Calculated properties

Compound & Space group & System & Method & Result & measured \\
\hline
BaPbF6 & R-3 & interstitial Ag & DFT (r2SCAN) & binding energy of one added Ag atom -1.26 eV; volume that one added Ag atom takes up 125.9 Å³; change of the cell's net moment with one Ag atom added 1 μB & - \\
KMnS2(101) & I-42d & different surface termination & DFT (r2SCAN) & surface energy 0.44 J/m² & - \\
LiAlC & Pnma & - & r²SCAN+rVV10 & shear modulus 131 GPa; Young's modulus 291 GPa & - \\
Mg2CdS3 & P3m1 & - & hybrid DFT (HSE06) & calculated least direct gap 2.87 eV & - \\
YSn4 & I4/m & H interstitial defect & DFT (r2SCAN) & binding energy of one added H atom -0.33 eV; volume that one added H atom takes up 5.8 Å³; change of the cell's net moment with one H atom added 0.00 μB & - \\
RbNbO3 & P4mm & - & hybrid DFT (HSE06) & volume 16.5 Å³ per atom & RbNbO3 (P-1): volume 17.27 Å³/atom (diffraction) \\
Ga3AlN4 & I-42m & - & hybrid DFT (HSE06) & calculated band gap 3.62 eV & Al0.25Ga0.75N (alloy, amorphous): optical gap 4.1 eV (film, from transmission cutoff near 300 nm, UV-visible transmission) \\
BaBeGeO4 & P21/c & - & DFT (r2SCAN) & volume 13.7 Å³ per atom & - \\
Ga2GeTe & I-42d & - & HSE06+D3 & net magnetic moment 0.00 μB per atom & - \\
Lu3Y3MoSb2 & P-62m & - & DFT (r2SCAN) & net magnetic moment 0.00 μB per atom & - \\
ZnRh4O8(311) & Imm2 & - & DFT (r2SCAN) & surface energy 1.25 J/m² & - \\
Sr23HgZr4O32 & Amm2 & - & DFT (r2SCAN) & shear modulus 54 GPa; Young's modulus 134 GPa & - \\